First-principles data

Crystal  Symmetry  Case  measured  Method  Remark  Result
MgZn₅O₆  C222  -  -  r2SCAN  doubtful: the pseudopotential, basis or grid may have caused an error  electron effective mass 0.23 electron masses
SnPS₃  R-3  -  SnPS3 (P21/c): volume 22.66 Å³/atom (diffraction)  r2SCAN+rVV10  -  volume 24.0 Å³ per atom
Cu₂SnTe₃  P2₁/m  -  -  TASK  -  density of states within about 0.4 eV of the Fermi level 0.423 states/eV per atom
Rh3Ni3Ru2Al8  P4/mmm  P4/mmm order with 50% unlike pairs  -  MN15-L  -  density of states within about 0.4 eV of the Fermi level 0.325 states/eV per atom
SnPbTi2O6  Amm2  -  -  LDA  -  calculated band gap 1.54 eV
Hg₂Zn₃Se₃Te₂  Cm  -  -  Stillinger-Weber (force field)  -  volume 26.9 Å³ per atom
Nb₃MoN₄  P-6m2  biaxially strained by +1.5% in the (0001) plane, cell otherwise fixed  -  r2SCAN  -  mean distance to the nearest neighbour 2.212 Å; shortest distance from Mo to its first shell of neighbours 2.193 Å; longest distance from Mo to its first shell of neighbours 2.193 Å
ordered Hf₀.₂₅Zr₀.₇₅O₂  P422  -  -  MS-B86bl  -  median energy of the optical transitions 8.450 eV
HfVO₄  C2/m  +2.4% equibiaxial strain in (001)  -  HSE06  -  largest spin moment on one atom 1.020 μB; energy relative to the unstrained cell 13.54 meV/atom; mean in-plane stress, positive in tension 6.991 GPa
Zr₆AlCrO₂  Amm2  P = 8 GPa  -  SCAN+rVV10  -  density of states within about 0.2 eV of the Fermi level 0.656 states/eV per atom
TaMoAuAl₅  Pmm2  -0.5% equibiaxial strain in (100)  -  HSE06  -  volume 15.4 Å³ per atom
MgPb3Se2Te2  Cmm2  -  -  evGW0@r2SCAN  -  calculated band gap 1.14 eV
TaV₇  I4/mmm  -  -  PBEsol  -  density 8.221 g/cm³; mean distance to the nearest neighbour 2.576 Å; lattice constant a 4.248 Å; lattice constant c 12.03 Å; mean distance from the V site to its 8 nearest neighbours 2.599 Å
BaIn4Sb2  C2/m  +2.25% shear strain between [001] and [010]  -  LDA  -  density of states within about 0.2 eV of the Fermi level 0.299 states/eV per atom
CaSr₃Pd  I4mm  -  -  HSE06  -  calculated band gap 0.00 eV
Pd₃Ag₂  P4/mmm  +2% equibiaxial strain in (001)  -  r2SCAN  -  volume 15.9 Å³ per atom